crystal, space group, case, theory, remark, result, measured
Fe4N, Pm-3m, +1% strain applied along the [001] axis, PBE, doubtful, volume per atom 11.0 Å³/atom, unstrained Fe4N (P-43m): volume 10.89 Å³/atom (diffraction)
LiCu3Al4O8, C2, -, HSEsol, -, calculated bandgap energy 2.77 eV, -